Simulation summary

We ran r²SCAN+rVV10 on GaN and found that its single-crystal elastic constant C33 is 405 GPa, its single-crystal elastic constant C44 is 97.3 GPa and its single-crystal elastic constant C66 is 114 GPa. Experimentally, it has a C33 of 387 GPa (wurtzite, 300 K), a C44 of 105 GPa (298 K) and a C66 of 115.4 GPa (wurtzite, 0 K, antenna-transmission acoustic resonance).
When Lu (space group P63/mmc) is calculated with MS2, the single-crystal elastic constant C33 is 103 GPa, the single-crystal elastic constant C44 is 33.5 GPa and the single-crystal elastic constant C66 is 33.8 GPa. In the lab, Lu (P63/mmc) shows a C33 of 80.86 GPa (hcp, single crystal, 300 K), a C44 of 26.79 GPa (hcp, single crystal, 300 K, adiabatic) and a C66 of 29.12 GPa (hcp, single crystal, 77.2 K).
We ran BEEF-vdW on RbTiO(PO4) (space group Pna21) and found that its single-crystal elastic constant C33 is 134 GPa, its single-crystal elastic constant C44 is 47.9 GPa and its single-crystal elastic constant C66 is 42.6 GPa.
When zinc-blende AlP (space group F-43m) is calculated with HSE06, the single-crystal elastic constant C33 is 137 GPa, the single-crystal elastic constant C44 is 65.8 GPa and the single-crystal elastic constant C66 is 65.8 GPa.
We ran LDA on monoclinic EuO$_{4}$P (space group P2$_{1}$/c, No. 14) and found that its single-crystal elastic constant C33 is 212 GPa, its single-crystal elastic constant C44 is 57.0 GPa and its single-crystal elastic constant C66 is 51.9 GPa.
We ran OFR2 on AlC$_{2}$Ti$_{3}$ MAX phase and found that its single-crystal elastic constant C33 is 313 GPa, its single-crystal elastic constant C44 is 127 GPa and its single-crystal elastic constant C66 is 147 GPa.
When wolframite-type InO$_{4}$Ta is calculated with optB86b-vdW, the single-crystal elastic constant C33 is 289 GPa, the single-crystal elastic constant C44 is 74.2 GPa and the single-crystal elastic constant C66 is 70.9 GPa.
We ran PBEsol on cubic B$_{6}$Eu (space group Pm$\bar{3}$m, No. 221) and found that its single-crystal elastic constant C33 is 453 GPa, its single-crystal elastic constant C44 is 62.2 GPa and its single-crystal elastic constant C66 is 62.2 GPa. Experimentally, it has a C44 of 60 GPa (single crystal, 200 K, ultrasonic).
When alpha-Sn (space group Fd-3m) is calculated with PBE0, the single-crystal elastic constant C33 is 72.3 GPa, the single-crystal elastic constant C44 is 37.0 GPa and the single-crystal elastic constant C66 is 37.0 GPa. Measurements on it find a C44 of 36.2 GPa (gray tin).
When cubic BiErPd (space group F$\bar{4}$3m, No. 216) is calculated with vdW-DF2, the single-crystal elastic constant C33 is 96.8 GPa, the single-crystal elastic constant C44 is 29.2 GPa and the single-crystal elastic constant C66 is 29.2 GPa.
When Nb2SnC MAX phase (space group P63/mmc) is calculated with BLYP, the single-crystal elastic constant C33 is 212 GPa, the single-crystal elastic constant C44 is 78.6 GPa and the single-crystal elastic constant C66 is 64.4 GPa.
When cubic B$_{12}$Zr (space group Fm$\bar{3}$m, No. 225) is calculated with r²SCANh, the single-crystal elastic constant C33 is 448 GPa, the single-crystal elastic constant C44 is 272 GPa and the single-crystal elastic constant C66 is 272 GPa. In the lab, it shows a C44 of 265 GPa (low-temperature measurement).
We ran rev-vdW-DF2 on SmScO3 (space group Pnma) and found that its single-crystal elastic constant C33 is 283 GPa, its single-crystal elastic constant C44 is 84.8 GPa and its single-crystal elastic constant C66 is 104 GPa.
We ran rVV10 on Ti2CS (space group P63/mmc) and found that its single-crystal elastic constant C33 is 343 GPa, its single-crystal elastic constant C44 is 148 GPa and its single-crystal elastic constant C66 is 113 GPa.
When tetragonal CaO$_{4}$W (space group I4$_{1}$/a, No. 88) is calculated with vdW-DF2, the single-crystal elastic constant C33 is 118 GPa, the single-crystal elastic constant C44 is 32.1 GPa and the single-crystal elastic constant C66 is 40.2 GPa. Experiment gives CaO4W (I41/a) a C33 of 128 GPa (single crystal, 293 K), a C44 of 35.2 GPa (1.5 K, ultrasound velocities) and a C66 of 45.1 GPa (at 300 K).
We ran B3LYP on CHf$_{2}$Sn MAX phase (space group P6$_{3}$/mmc, No. 194) and found that its single-crystal elastic constant C33 is 243 GPa, its single-crystal elastic constant C44 is 79.9 GPa and its single-crystal elastic constant C66 is 74.7 GPa.
When monoclinic AlBeHO$_{5}$Si (space group P2$_{1}$/c, No. 14) is calculated with BEEF-vdW, the single-crystal elastic constant C33 is 299 GPa, the single-crystal elastic constant C44 is 103 GPa and the single-crystal elastic constant C66 is 76.0 GPa.
When LaNiO2 (space group P4/mmm) is calculated with PBEsol, the single-crystal elastic constant C33 is 255 GPa, the single-crystal elastic constant C44 is 51.1 GPa and the single-crystal elastic constant C66 is 82.1 GPa.
When cubic Cr (space group Im$\bar{3}$m, No. 229) is calculated with r²SCAN+D3, the single-crystal elastic constant C33 is 324 GPa, the single-crystal elastic constant C44 is 111 GPa and the single-crystal elastic constant C66 is 111 GPa. Experimentally, it has a C44 of 100.8 GPa (bcc, single crystal, 298 K, adiabatic).
When FeNbSb half-Heusler is calculated with LDA, the single-crystal elastic constant C33 is 358 GPa, the single-crystal elastic constant C44 is 73.4 GPa and the single-crystal elastic constant C66 is 73.4 GPa.
We ran r2SCAN on Al and found that its single-crystal elastic constant C33 is 146 GPa, its single-crystal elastic constant C44 is 48.2 GPa and its single-crystal elastic constant C66 is 48.2 GPa. Measurements on it find a C44 of 28 GPa (single crystal, 300 K).
We ran r²SCAN0 on rock-salt FK and found that its single-crystal elastic constant C33 is 79.5 GPa, its single-crystal elastic constant C44 is 12.8 GPa and its single-crystal elastic constant C66 is 12.8 GPa. As measured, FK (Fm-3m) has a C44 of 12.5 GPa (cubic, single crystal, 298 K).
When cubic BaTiO3 (space group Pm-3m) is calculated with LAK, the single-crystal elastic constant C33 is 303 GPa, the single-crystal elastic constant C44 is 133 GPa and the single-crystal elastic constant C66 is 133 GPa. When BaTiO3 (Pm-3m) is measured, the C44 is 119 GPa (cubic).
When orthorhombic CCsNS (space group Pnma, No. 62) is calculated with r²SCAN+D3, the single-crystal elastic constant C33 is 30.9 GPa, the single-crystal elastic constant C44 is 2.9 GPa and the single-crystal elastic constant C66 is 3.7 GPa.
We ran optB88-vdW on chalcopyrite GeP$_{2}$Zn (space group I$\bar{4}$2d, No. 122) and found that its single-crystal elastic constant C33 is 118 GPa, its single-crystal elastic constant C44 is 62.8 GPa and its single-crystal elastic constant C66 is 61.6 GPa.
When rock-salt SYb (space group Fm$\bar{3}$m, No. 225) is calculated with AM05, the single-crystal elastic constant C33 is 188 GPa, the single-crystal elastic constant C44 is 41.0 GPa and the single-crystal elastic constant C66 is 41.0 GPa.
We ran PBE0 on ClK and found that its single-crystal elastic constant C33 is 38.9 GPa, its single-crystal elastic constant C44 is 6.8 GPa and its single-crystal elastic constant C66 is 6.8 GPa. Experiment gives it a C44 of 6.3 GPa (cubic, single crystal).
When cementite (Fe3C) (space group Pnma) is calculated with revPBE+D3, the single-crystal elastic constant C33 is 313 GPa, the single-crystal elastic constant C44 is 28.1 GPa and the single-crystal elastic constant C66 is 150 GPa.
When Ir is calculated with PBEsol, the single-crystal elastic constant C33 is 647 GPa, the single-crystal elastic constant C44 is 284 GPa and the single-crystal elastic constant C66 is 284 GPa. When it is measured, the C44 is 256 GPa (single crystal, 300 K).
When chalcopyrite P$_{2}$SnZn is calculated with r²SCANh, the single-crystal elastic constant C33 is 118 GPa, the single-crystal elastic constant C44 is 58.2 GPa and the single-crystal elastic constant C66 is 57.6 GPa.
We ran MS2 on zinc-blende BP (space group F$\bar{4}$3m, No. 216) and found that its single-crystal elastic constant C33 is 370 GPa, its single-crystal elastic constant C44 is 204 GPa and its single-crystal elastic constant C66 is 204 GPa. Measurements on it find a C44 of 160 GPa (zincblende, 298 K, Brillouin scattering).
When CsMnBr3 (space group P63/mmc) is calculated with HSE06, the single-crystal elastic constant C33 is 36.5 GPa, the single-crystal elastic constant C44 is 1.1 GPa and the single-crystal elastic constant C66 is 6.9 GPa. Experimentally, it has a C33 of 39.3 GPa (single crystal, 298 K, ultrasonic phase comparison) and a C44 of 2.9 GPa (single crystal, 298 K, ultrasonic phase comparison).